## Li2TiF6 in P42/mnm, at 3 GPa
PBEsol results
lattice parameter a: 4.562 angstrom
c lattice constant: 8.760 angstrom
ρ_calc: 3.201 g/cc
average nearest-neighbour interatomic distance: 1.890 angstrom
shortest F–neighbor distance in the first coordination shell: 1.869 angstrom
largest F–ligand distance in the first coordination shell: 2.027 angstrom
measured: Li2TiF6 (trirutile, P42/mnm) at ambient pressure: a = 4.63 Å

## CrCu2Na2Te4 in C2/m
r2SCAN results
lattice parameter a: 15.33 angstrom
lattice constant b: 4.009 angstrom
c lattice constant: 7.838 angstrom
ρ_calc: 5.516 g/cc
average nearest-neighbour interatomic distance: 2.766 angstrom
angle between the a and c axes of the conventional cell: 113.2 °

## HfSnPt2S8 in C2/m, C2/m order with 67% unlike pairs
r2SCAN results
lattice parameter a: 12.09 angstrom
lattice constant b: 7.171 angstrom
c lattice constant: 7.323 angstrom
ρ_calc: 6.010 g/cc
average nearest-neighbour interatomic distance: 2.431 angstrom

## Bi8Te3 in R-3m, -1% biaxial strain in the (0001) plane
r2SCAN results
lattice parameter a: 4.455 angstrom
c lattice constant: 69.10 angstrom
ρ_calc: 8.619 g/cc
average nearest-neighbour interatomic distance: 3.082 angstrom
shortest Bi–neighbor distance in the first coordination shell: 3.048 angstrom
largest Bi–ligand distance in the first coordination shell: 3.272 angstrom

## C4H10Se in P1
rVV10 results
remark: doubtful
lattice parameter a: 4.981 angstrom
lattice constant b: 5.230 angstrom

## CdF3Na in R3c, under uniaxial strain of +1% in the [11-20] direction
HSE06 results
lattice parameter a: 5.769 angstrom
c lattice constant: 15.16 angstrom
ρ_calc: 4.359 g/cc
average nearest-neighbour interatomic distance: 2.229 angstrom
shortest Na–neighbor distance in the first coordination shell: 2.274 angstrom
largest Na–ligand distance in the first coordination shell: 2.408 angstrom

## Al3As2Sb in P-3m1, P-3m1 chemical order, 33% hetero-pairs
r2SCAN results
lattice parameter a: 3.756 angstrom
c lattice constant: 9.789 angstrom
ρ_calc: 4.894 g/cc
average nearest-neighbour interatomic distance: 2.650 angstrom

## VZrPt2S8 in P3m1, at 1 GPa
r2SCAN+D3(BJ) results
lattice parameter a: 3.522 angstrom
c lattice constant: 20.98 angstrom
ρ_calc: 5.812 g/cc
average nearest-neighbour interatomic distance: 2.424 angstrom
shortest V–neighbor distance in the first coordination shell: 2.408 angstrom
largest V–ligand distance in the first coordination shell: 2.420 angstrom

## AsInNa in C2/m, under biaxial strain of -0.5% in the (001) plane
PBEsol results
lattice parameter a: 10.82 angstrom
lattice constant b: 4.092 angstrom
c lattice constant: 7.654 angstrom
ρ_calc: 4.805 g/cc
average nearest-neighbour interatomic distance: 2.800 angstrom
shortest In–neighbor distance in the first coordination shell: 2.700 angstrom

## Ag5Pd in Cmmm
r2SCAN results
lattice parameter a: 4.104 angstrom
lattice constant b: 12.13 angstrom
c lattice constant: 4.064 angstrom
ρ_calc: 10.60 g/cc
average nearest-neighbour interatomic distance: 2.852 angstrom

## Ge5S2SeTe2 in R-3m
r2SCAN results
lattice parameter a: 4.019 angstrom
c lattice constant: 48.91 angstrom
ρ_calc: 5.545 g/cc
average nearest-neighbour interatomic distance: 2.806 angstrom

## CoP2U in P4/nmm
PBEsol results
lattice parameter a: 3.647 angstrom
c lattice constant: 9.081 angstrom
ρ_calc: 9.871 g/cc
average nearest-neighbour interatomic distance: 2.467 angstrom

## Mg3Ni2PdGa3 in P-6, -1% uniaxial strain along [11-20]
r2SCAN results
lattice parameter a: 7.170 angstrom
c lattice constant: 3.030 angstrom
ρ_calc: 6.263 g/cc
average nearest-neighbour interatomic distance: 2.572 angstrom
shortest Ga–neighbor distance in the first coordination shell: 2.495 angstrom
largest Ga–ligand distance in the first coordination shell: 3.030 angstrom

## CuNaSe in Cmme, under biaxial strain of +1% in the (001) plane
PBEsol results
lattice parameter a: 6.915 angstrom
lattice constant b: 8.625 angstrom
c lattice constant: 4.875 angstrom
ρ_calc: 3.780 g/cc
average nearest-neighbour interatomic distance: 2.480 angstrom
shortest Cu–neighbor distance in the first coordination shell: 2.252 angstrom

## NiPd2Sc in P4/mmm, opposite spins on successive (001) layers
PBEsol results
lattice parameter a: 3.906 angstrom
c lattice constant: 3.763 angstrom
ρ_calc: 9.156 g/cc
average nearest-neighbour interatomic distance: 2.712 angstrom

## C8H20AsLiO4 in C2/c, under an applied pressure of 12 GPa
r2SCAN+D3(BJ) results
lattice parameter a: 11.39 angstrom
lattice constant b: 6.893 angstrom
c lattice constant: 10.70 angstrom
ρ_calc: 2.073 g/cc
average nearest-neighbour interatomic distance: 1.185 angstrom
shortest C–neighbor distance in the first coordination shell: 1.079 angstrom

## C8H18N2O4 in C2/m, under an applied pressure of 6 GPa
r2SCAN+D3(BJ) results
lattice parameter a: 13.10 angstrom
lattice constant b: 6.007 angstrom
c lattice constant: 5.434 angstrom
ρ_calc: 1.644 g/cc
average nearest-neighbour interatomic distance: 1.112 angstrom
shortest H–neighbor distance in the first coordination shell: 1.051 angstrom
measured: C8H18N2O4 (C2/m): a = 13.17, b = 7.182, c = 5.798 Å (single crystal, 298 K, single-crystal X-ray diffraction, on the paper's own axes)

## C14H14N4O6 in P-1, under uniaxial strain of -1.2% in the [010] direction
HSE06+D3 results
lattice parameter a: 3.779 angstrom
lattice constant b: 7.338 angstrom
c lattice constant: 12.38 angstrom
ρ_calc: 1.633 g/cc
average nearest-neighbour interatomic distance: 1.134 angstrom
shortest O–neighbor distance in the first coordination shell: 1.240 angstrom
measured: C14H14N4O6 (P-1): a = 3.671, b = 7.603, c = 12.478 Å (single crystal, 100 K, single-crystal X-ray diffraction, on the paper's own axes)

## NbMoRuCo in F-43m, -1.2% uniaxial strain along [111]
PBEsol results
lattice parameter a: 6.072 angstrom
ρ_calc: 10.35 g/cc
average nearest-neighbour interatomic distance: 2.570 angstrom
shortest Mo–neighbor distance in the first coordination shell: 2.550 angstrom
largest Mo–ligand distance in the first coordination shell: 2.656 angstrom
average strain perpendicular to the loading direction: 0.433 %

## Al3Nb4 in I4/mmm, under biaxial strain of -3% in the (001) plane
r2SCAN results
lattice parameter a: 3.328 angstrom
c lattice constant: 21.18 angstrom
ρ_calc: 6.407 g/cc
average nearest-neighbour interatomic distance: 2.753 angstrom
shortest Nb–neighbor distance in the first coordination shell: 2.720 angstrom
largest Nb–ligand distance in the first coordination shell: 3.328 angstrom

## ZrS2I2 in P-1
HSE06+D3 results
lattice parameter a: 7.170 angstrom
lattice constant b: 7.186 angstrom
c lattice constant: 8.043 angstrom
ρ_calc: 4.279 g/cc
average nearest-neighbour interatomic distance: 2.509 angstrom
shortest Zr–neighbor distance in the first coordination shell: 2.577 angstrom

## Pt2S2Se4Ti in P-3m1, under biaxial strain of -2% in the (0001) plane
r2SCAN+D3(BJ) results
lattice parameter a: 3.557 angstrom
c lattice constant: 17.02 angstrom
ρ_calc: 7.284 g/cc
average nearest-neighbour interatomic distance: 2.473 angstrom
shortest Pt–neighbor distance in the first coordination shell: 2.481 angstrom
largest Pt–ligand distance in the first coordination shell: 2.483 angstrom

## Cs2IrF6 in Fm-3m, +3% biaxial strain in the (111) plane
r2SCAN results
lattice parameter a: 9.106 angstrom
ρ_calc: 5.044 g/cc
average nearest-neighbour interatomic distance: 2.230 angstrom
shortest Cs–neighbor distance in the first coordination shell: 3.175 angstrom
largest Cs–ligand distance in the first coordination shell: 3.295 angstrom
out-of-plane strain normal to (111): -2.952 %

## H6Rb3Ru in Fm-3m, under an applied pressure of 3 GPa
r2SCAN results
lattice parameter a: 8.503 angstrom
ρ_calc: 3.928 g/cc
average nearest-neighbour interatomic distance: 2.052 angstrom
average of the 6 shortest interatomic distances from the Ru site: 1.700 angstrom

## OTl2 in R-3m
r2SCAN+D3(BJ) results
lattice parameter a: 3.521 angstrom
c lattice constant: 38.36 angstrom
ρ_calc: 10.27 g/cc
average nearest-neighbour interatomic distance: 2.532 angstrom
shortest Tl–neighbor distance in the first coordination shell: 2.531 angstrom
largest Tl–ligand distance in the first coordination shell: 2.535 angstrom
measured: a = 3.516, c = 37.84 Å (diffraction), density 10.36 g/cm³ (rhombohedral)

## Ag2CdSnTe4 in I-42m, under uniaxial strain of -1% in the [001] direction
r2SCAN results
lattice parameter a: 6.480 angstrom
c lattice constant: 12.90 angstrom
ρ_calc: 5.868 g/cc
average nearest-neighbour interatomic distance: 2.788 angstrom
shortest Ag–neighbor distance in the first coordination shell: 2.773 angstrom
largest Ag–ligand distance in the first coordination shell: 2.773 angstrom

## AlGaIn2N4 in Imm2, under biaxial strain of -1% in the (001) plane
HSE06 results
lattice parameter a: 3.372 angstrom
lattice constant b: 9.148 angstrom
c lattice constant: 6.812 angstrom
ρ_calc: 6.043 g/cc
average nearest-neighbour interatomic distance: 1.962 angstrom
shortest Al–neighbor distance in the first coordination shell: 1.919 angstrom

## CdCu2SeSnTe3 in Cm, under uniaxial strain of -3% in the [100] direction
r2SCAN results
lattice parameter a: 8.439 angstrom
lattice constant b: 8.714 angstrom
c lattice constant: 7.468 angstrom
ρ_calc: 5.986 g/cc
average nearest-neighbour interatomic distance: 2.535 angstrom
shortest Te–neighbor distance in the first coordination shell: 2.563 angstrom

## beta-Al2O5Ti in Cmcm
PBEsol results
lattice parameter a: 3.604 angstrom
lattice constant b: 9.360 angstrom
c lattice constant: 9.641 angstrom
ρ_calc: 3.713 g/cc
average nearest-neighbour interatomic distance: 1.853 angstrom
measured: a = 3.593, b = 9.431, c = 9.637 Å (orthorhombic pseudobrookite type, powder, 300 K, Cmcm setting, time-of-flight neutron diffraction, on the paper's own axes), density 3.7 g/cm³

## In2SSnTe2 in P3m1
PBEsol results
lattice parameter a: 4.322 angstrom
c lattice constant: 10.13 angstrom
ρ_calc: 6.441 g/cc
average nearest-neighbour interatomic distance: 2.944 angstrom

## Au2Se4SiZn in Pmn2_1, under uniaxial strain of -2% in the [001] direction
r2SCAN results
lattice parameter a: 7.835 angstrom
lattice constant b: 7.524 angstrom
c lattice constant: 6.600 angstrom
ρ_calc: 6.857 g/cc
average nearest-neighbour interatomic distance: 2.359 angstrom
shortest Zn–neighbor distance in the first coordination shell: 2.434 angstrom

## BiBr6InNa2 in R3
r2SCAN results
lattice parameter a: 7.539 angstrom
c lattice constant: 20.60 angstrom
ρ_calc: 4.173 g/cc
average nearest-neighbour interatomic distance: 2.928 angstrom